Simulation summary

## C2 Hf1 N5 Nb6 (space group Imm2, orthorhombic), pressure: 16 GPa
r2SCAN results
density of electronic states g(E) within roughly 0.4 eV on either side of the Fermi level: 0.383 states/eV per atom

## C4 Cr4 Sc1 (space group I4/m, tetragonal)
r2SCAN results
unit cell dimension a: 7.756 Å
c: 3.070 Å
D$_{calc}$: 5.412 g/cm³
nearest-neighbor distance averaged over all atoms: 1.958 Å
shortest C nearest-neighbour distance: 1.889 Å
maximum first-shell C–neighbour separation r$_{max}$: 1.950 Å

## C$_{32}$H$_{26}$N$_2$O$_4$ (space group P$\bar{1}$, triclinic)
PBEsol+D3(BJ) results
volume: 8.2 Å³ per atom
expt.: volume = 8.84 Å³/atom (150 K, diffraction)

## C1 Hf1 Mo1 N1 (space group P3m1, trigonal)
PBEsol results
density of electronic states g(E) within roughly 0.2 eV on either side of the Fermi level: 0.374 states/eV per atom